Computed values

With MS2, we obtain for CsScGeBr6 (P312) (at 4 GPa) a theoretical band-gap energy of 2.5 eV.
Calculations on Be5STe4 (R3m) (+1% biaxial strain in the (10-10) plane) with DFT-r2SCAN yield a theoretical band-gap energy of 2.0 eV.
Calculations on Ba5TeSe4 (Immm) with DFT-PBEsol yield a theoretical band-gap energy of 1.7 eV.
Calculations on Cu2ZnSnSe4 (I-42m) with DFT-HSE06 yield a theoretical band-gap energy of 0.6 eV. Experimentally, Cu2ZnSnSe4 (I-4) has a band gap of 1.05 eV (single crystal, electrolyte electroreflectance).
Calculations on ZnGa2GeN4 (Pm) (on the lattice of ZnAl2GeN4) with DFT-HSE06 yield a theoretical band-gap energy of 2.6 eV. In the lab, unstrained ZnGa2GeN4 (alloy, P63mc) shows a band gap of 3.02 eV.
With DFT-PBEsol, we obtain for V2Zn5Fe (C222) (remark: doubtful: it relaxed to a cell whose proportions differ from the given one's by over 8%) a theoretical band-gap energy of 0.0 eV.
Calculations on Sc2NbAlC (P4/mmm) with HSE12s yield a theoretical band-gap energy of 0.0 eV.
With vdW-DF-C09, we obtain for Zr3NiPdCuAl3 (P-6) a theoretical band-gap energy of 0.0 eV.
Calculations on Pb3O4 (P21/c) with M06-HF yield a theoretical band-gap energy of 8.5 eV. Experiment gives Pb3O4 (red lead, P42/mbc) a band gap of 2.25 eV.
Calculations on Sb4O2S2TeSe (Cm) with HSE06+D3(BJ) yield a theoretical band-gap energy of 1.2 eV.
With AM05, we obtain for B2 FeSi a theoretical band-gap energy of 0.0 eV. As measured, FeSi (cubic, P213) has a band gap of 0.06 eV (approximate, below 100 K; gap closes at higher temperature).
With PBEsol+U, we obtain for cubic Cu3N (+2.4% biaxial strain in the (110) plane) a theoretical band-gap energy of 1.1 eV. In experiments on unstrained Cu3N (anti-ReO3, Pm-3m), the optical gap is 1.92 eV (UV-vis absorption).
With HISS, we obtain for Ta3W3Li4 (Amm2) a theoretical band-gap energy of 0.0 eV.
With DFT-HSE06, we obtain for Rb2K2Au4SeS3 (Imm2) a theoretical band-gap energy of 2.9 eV.
With DFT-HSE06, we obtain for Pb5S2SeTe2 (C2/m) a theoretical band-gap energy of 0.9 eV.
With HISS+SOC, we obtain for Ba4S3Se (Pm-3m) (on the lattice of Sr4S3Se) a theoretical band-gap energy of 2.7 eV.